Q: What does DFT-PBEsol give for the (001) facet of B1 magnesium sulfide (7.8 Å film)?
A: The surface energy is 0.51 J/m².

Q: What does PBE0@PBE give for the (11-20) facet of As2 Ca1 Cd2 in P-3m1, no. 164 (8.9 Å film)?
A: The electron affinity is 3.39 eV.

Task: estimate the PET-OMAD-S (machine-learned potential) result for the (001) surface of HfP in Fm-3m (7.9 Å film).
Answer: surface energy 0.78 J/m²

Task: estimate the MACE-MPA-0 (machine-learned potential) result for Ru2PtNi in Pmmm.
Answer: formation energy 0.12 eV per atom

Task: estimate the PBE+D3(BJ) result for substitutional Cd on the Al site (site 2 of 3) in Al3 Mg5 in Amm2, no. 38 (1 in 24) (remark: doubtful: it includes the strain energy of another functional's geometry).
Answer: substitution energy -0.27 eV

Q: What does DFT-PBE give for the (11-20) facet of θ-tantalum nitride (8.9 Å film)?
A: The mean distance to the nearest neighbour is 2.161 Å, the distance between the film's outermost nuclei is 7.197 Å and the shortest distance between two atoms is 2.065 Å.

Q: What does DFT (LDA) give for a neutral H interstitial in In2GaN3 in P3m1 (36-atom cell, from the pure elements)?
A: The formation energy is 0.69 eV.

Task: estimate the PET-OMAD-S+D3(BJ) (machine-learned potential) result for ordered InTe0.5Se0.5 in R3m, no. 160.
Answer: volume 30.0 Å³ per atom

Q: What does DFT-PBE give for Co2 Fe1 Ni5 in Pm, no. 6 (remark: doubtful: it includes the strain energy of another functional's geometry)?
A: The formation energy is 0.00 eV per atom.

Q: What does DFT-PBEsol give for Ba1 N2 Si1 in Cmce, no. 64?
A: The lattice constant a is 5.615 Å, the lattice constant b is 11.38 Å, the lattice constant c is 7.582 Å, the density is 5.302 g/cm³, the mean distance to the nearest neighbour is 2.002 Å and the mean distance from Ba to its 6 nearest neighbours is 2.865 Å.
In the lab, Ba1 N2 Si1 (Cmce) shows a = 5.605, b = 11.361, c = 7.585 Å (150 K, X-ray diffraction, on the paper's own axes).

Task: estimate the DFT-PBE result for Al1 Ga1 In4 N6 in Cm, no. 8.
Answer: hole mass (harmonic mean over directions) 0.149 m_e, shear modulus (Hill average) 66.11 GPa, Young's modulus (Hill average) 171.1 GPa, highest zone-centre vibration of the computed cell 665.9 cm⁻¹ and energy of mixing from In2GaN3 and In2AlN3 in the Cmc21 structure 1.297 meV/atom

Q: What does DFT-PBE give for the (001) facet of Ge6 Nb1 Ta2 in C222, no. 21 (13.6 Å film)?
A: The work function is 4.38 eV.

Task: estimate the DFT-PBEsol result for substitutional Ge on the As site (next to 3 Ga and 3 Ti) in As3 Ga1 Ti2 in P-6m2, no. 187 (1 in 12).
Answer: density of states within about 0.4 eV of the Fermi level 0.572 states/eV per atom

Task: estimate the DFT (LDA) result for ordered ZnIn0.5Ga0.5AlO4 in C2/m, no. 12.
Answer: mean electron effective mass 0.28 electron masses

Task: estimate the PET-MAD-S 1.6 (machine-learned potential) result for the (11-20) facet of EuGe2-type calcium disilicide (7.8 Å film).
Answer: surface energy 0.78 J/m²

Task: estimate the DFT-PBEsol result for Nb substituting for Hf (site 1 of 2) in Hf3ZrO8 in Amm2 (1 in 6).
Answer: net spin moment of the cell 0.999 μB and largest spin moment on one atom 0.725 μB